First-principles data

At the PBE+D3(BJ) level, LiCd5O3F5 (R3m, No. 160) (under biaxial strain of +1% in the (0001) plane) shows a calculated lowest direct bandgap of 0.932 eV. Experiment gives HfSe2 (P-3m1) a smallest direct gap of 2.02 eV (1T, reflectivity). At the B3LYP level, CdI2-type hafnium diselenide shows a calculated lowest direct bandgap of 2.747 eV. At the HSE06 level, antifluorite sodium oxide shows a calculated lowest direct bandgap of 3.425 eV. Experimentally, unstrained SrTiO3 (cubic perovskite, Pm-3m) has a smallest direct gap of 3.75 eV (Γ-Γ). At the GW (G₀W₀@PBE) level, cubic strontium titanate (Pm-3m, No. 221) (-3.6% biaxial (110) strain at constant perpendicular cell length) shows a calculated lowest direct bandgap of 3.562 eV. At the PBE level, In6P5As (Pmm2, No. 25) shows a calculated lowest direct bandgap of 0.212 eV. According to vdW-DF-C09, NaBaZrBiO6 (F-43m, No. 216) has a calculated lowest direct bandgap of 1.275 eV. At the PBE level, potassium niobate (Pm-3m, No. 221) (+2% biaxial (001) strain at constant perpendicular cell length) shows a calculated lowest direct bandgap of 2.124 eV. When BN (hexagonal (layered), P63/mmc) is measured, the smallest direct gap is 6.42 eV (film, 300 K, photocurrent excitation spectroscopy). According to HSE06@PBE, h-BN (P63/mmc) (+0.8% uniaxial strain along [1-100]) has a calculated lowest direct bandgap of 4.781 eV. According to PBE0, Ga2PSb (P-4m2) has a calculated lowest direct bandgap of 1.574 eV. According to HSE06@PBE, CdZn5O6 (P3m1, No. 156) has a calculated lowest direct bandgap of 1.709 eV. At the AM05 level, Pb2HfZrO6 (P4/mmm, No. 123) shows a calculated lowest direct bandgap of 2.386 eV. According to r²SCAN, Sr2ScTaO6 (P4/mmm, No. 123) (applied [110]–[001] shear of +3.6%) has a calculated lowest direct bandgap of 1.895 eV. At the PBE0@PBE level, AlBNP (R3m, No. 160) shows a calculated lowest direct bandgap of 3.127 eV. At the LDA level, ordered Cd0.5Zn0.5S (Cm, No. 8) (uniaxial strain ∥ [001]: +0.5%) shows a calculated lowest direct bandgap of 1.548 eV. At the PBEsol level, Sc2InN3 (P-3m1, No. 164) shows a calculated lowest direct bandgap of 1.034 eV. Experimentally, unstrained ZnGeN2 (Pna21) has a band gap of 3.2 eV. According to HSE06@PBE, orthorhombic zinc germanium nitride (Pna21, No. 33) (+4.5% biaxial (001) strain at constant perpendicular cell length) has a calculated lowest direct bandgap of 2.503 eV. At the HSE06@PBE level, defect chalcopyrite zinc thiogallate shows a calculated lowest direct bandgap of 3.527 eV. When In0.5Ga0.5P (alloy, F-43m) is measured, the band gap is 1.85 eV (direct). According to GW (G₀W₀@LDA), ordered In0.5Ga0.5P (P3m1, No. 156) has a calculated lowest direct bandgap of 1.279 eV. According to r²SCAN, Ag2TaNbO6 (R3, No. 146) has a calculated lowest direct bandgap of 2.390 eV. At the HSE06@PBE level, InAl2As3 (Imm2, No. 44) shows a calculated lowest direct bandgap of 1.817 eV. According to PBEsol, Ag2LiCl2Br (P3m1, No. 156) (+3% biaxial (0001) strain at constant perpendicular cell length) has a calculated lowest direct bandgap of 1.600 eV. Experiment gives unstrained AlN (wurtzite, P63mc) a band gap of 6.2 eV (300 K, direct). At the PBEsol level, wurtzite AlN (P63mc) (-0.8% biaxial strain in the (10-10) plane) shows a calculated lowest direct bandgap of 4.167 eV. Experimentally, unstrained WMoSe4 (alloy, P63/mmc) has a smallest direct gap of 1.56 eV (optical absorption at room temperature). According to LDA, WMoSe4 (Pmma) (+3% biaxial strain in the (100) plane, other dimensions held) has a calculated lowest direct bandgap of 1.175 eV. At the GW (G₀W₀@PBE) level, YGaAlN3 (Cm, No. 8) shows a calculated lowest direct bandgap of 3.563 eV.